DFT results

[HSE06@PBE] CdZnGe2O6 (R3): calculated VBM–CBM gap = 3.62 eV
[DFT (PBEsol)] In6 La1 (P4/nbm), ε = +3% along [100], all other strain components zero (remark: doubtful): strain energy = 6.575 meV atom⁻¹
[PBE+D3] F10 P1 Sb1 (P-1): calculated direct band gap = 4.135 eV
[HSE06 hybrid DFT] hübnerite (MnWO4), FM state: calculated VBM–CBM gap = 2.17 eV
[PBE0@PBE] Bi2STe2, sheet: calculated direct band gap = 2.308 eV
[EAM (force field)] Au7 Ni1 (Fm-3m): volume = 16.3 Å3/atom
[r2SCAN+rVV10] Ge1 Hf1 O6 V1 (P3m1), P = 10 GPa: magnetic moment per atom = 0.11 μ_B/atom
[revPBE] Ge1 Hf1 O4 (Cmmm): CBM effective mass = 0.29 mₑ
[DFT (PBE)] C4 W3 Zr1 (R-3m), fixed ZrNb3C4 cell: calculated VBM–CBM gap = 0.00 eV
[LAK] tetragonal MoSi2, P = 6 GPa: calculated VBM–CBM gap = 0.00 eV
[PBEsol+U] Al1 O3 V1 (R32) (remark: doubtful: the cell isn't fully relaxed): magnetic moment per atom = 0.40 μ_B/atom
[PBE+U] Eu3Co4Si4 (Immm): a = 3.938 Å, unit cell dimension b = 4.196 Å, unit-cell edge length c = 23.90 Å
[EAM (force field)] Al2 Co2 Ti1 W1 (C222_1): arithmetic mean of the Voigt and Reuss shear moduli = 49.28 GPa, Hill Young's modulus E_H = 132.7 GPa, highest zone-center phonon frequency of the computed cell = 449.9 cm^-1, ΔE relative to the Imm2 configuration = -12.14 meV atom⁻¹
[PET-MAD-S 1.6 (machine-learned potential)] F3 N3 Pb2 Zr2 (Pmmm): bulk elastic modulus = 125 GPa
[DFT (PBEsol)] Al3 Cu1 Ir1 Ni1 (Cmcm): volume = 13.0 Å3/atom
[CHGNet 0.3.0 (machine-learned potential)] ordered Cd0.75Zn0.25Te (P-43m): volume = 34.5 Å3/atom
[DFT (PBEsol)] Cu3 Pd5 (I4/mmm), fixed Cu3Ni5 cell: density of states within about 0.2 eV of the Fermi energy = 0.619 states/eV per atom
[HSE06@PBE] ordered Ga0.5Al0.5As (Cm), biaxial ε_∥ = +0.8%, (100) plane: calculated direct band gap = 1.566 eV
[rVV10] Cu1 In1 S1 (Pma2): density of states within about 0.4 eV of the Fermi energy = 0.205 states/eV per atom
[BLYP] ordered PdIrGe0.5Si0.5 (P-6m2): density of states within about 0.2 eV of the Fermi energy = 0.512 states/eV per atom
[DFT (PBE)] Cl1 Mn2 P1 (P-6m2), fixed Mn2AsCl cell: calculated VBM–CBM gap = 0.83 eV
[MACE-MPA-0 (machine-learned potential)] O2 Sr1 Zn1 (P4/mmm): volume = 14.2 Å3/atom [measured: O2 Sr1 Zn1 (Pnma): volume = 13.90 Å³/atom (diffraction)]
[PET-OMat-S (machine-learned potential)] Ag1 Co1 Cu1 (P3m1) (remark: not the ground state): C44 = 36.54 GPa, Hill-averaged Poisson ratio = 0.346, v_L (polycrystal) = 4.487 km s⁻¹, transverse sound velocity v_t of the polycrystalline aggregate = 2.178 km s⁻¹, elastic Debye temperature θ_D = 304.9 K
[DFT (PBE)] ordered Mg0.2Hg0.6Zn0.2Te (Cm): calculated VBM–CBM gap = 0.16 eV